r2SCAN+rVV10 predicts that Pt9As6Te2 in Fm-3m has a bulk modulus B0 of 122 GPa. r2SCAN+U predicts that MgNiPt3O8 in R-3m has a bulk modulus B0 of 101 GPa. r²SCAN gives MgNiN in P42/mmc a bulk modulus B0 of 132 GPa. r²SCAN gives Sc2OsGa in Fm-3m a bulk modulus B0 of 134 GPa. r²SCAN gives Zr2Pd2N in P-3m1 a bulk modulus B0 of 159 GPa. r2SCAN+rVV10 gives rhombohedral Bi2Te3 in R-3m a bulk modulus B0 of 29 GPa. When it is measured, the bulk modulus is 28.1 GPa (powder, equation-of-state fit below 3.2 GPa). r2SCAN+rVV10 predicts that InTa7Mo2N10 in P-6m2 has a bulk modulus B0 of 315 GPa. r²SCAN gives thallium metaborate in P41 a bulk modulus B0 of 22 GPa.